HSE06@PBE predicts that PtPdSe2S2 [P21/c] has a calculated bandgap energy of 1.07 eV.
DFT (r2SCAN) predicts that CsCl (cesium chloride) [#221] has a calculated bandgap energy of 5.76 eV. When it is measured, the band gap is 8.3 eV.
hybrid DFT (HSE06) predicts that the (010) ScCu2InO4 surface [#12] (6.4 Å thick layer) has a calculated bandgap energy of 2.10 eV.
DFT (PBEsol) gives ordered CdS0.25Se0.25Te0.5 [#160] (remark: doubtful: the gap is so narrow that the bands may be crossed or inverted) a calculated bandgap energy of 0.03 eV.
GW (G0W0@PBE) gives ordered GaTe0.5Se0.5 [#187] a calculated bandgap energy of 0.84 eV. In experiments on GaTe0.5Se0.5 (alloy, monoclinic, C2/m), the band gap is 1.8 eV (nanostructure, photoluminescence).
SCAN gives the (100) face of HfGeO4 (hafnium germanate) [#65] (12.9 Å thick layer) a calculated bandgap energy of 1.79 eV.
hybrid DFT (HSE06) predicts that InScNP [#160] has a calculated bandgap energy of 0.93 eV.
HSEsol predicts that t-hafnium dioxide has a calculated bandgap energy of 6.11 eV. Experiment gives HfO2 (amorphous) a band gap of 5.7 eV (electron energy loss spectroscopy).
B3PW91 predicts that ordered PbTe0.5S0.5 [#123] has a calculated bandgap energy of 1.08 eV.
DFT (PBE) predicts that the (100) LaCu2Sn2 surface [#129] (9.0 Å thick layer) has a calculated bandgap energy of 0.00 eV.
hybrid DFT (HSE06) predicts that a sheet of HfS2 (hafnium disulphide) has a calculated bandgap energy of 1.97 eV.
HSE06@PBE gives the (11-20) CuPt-ordered In0.5Ga0.5P surface [#160] (8.0 Å thick layer) a calculated bandgap energy of 2.01 eV. Measurements on bulk In0.5Ga0.5P (CuPt-ordered, R3m) find a band gap of 1.85 eV (298 K, ordered alloy, smallest gap observed).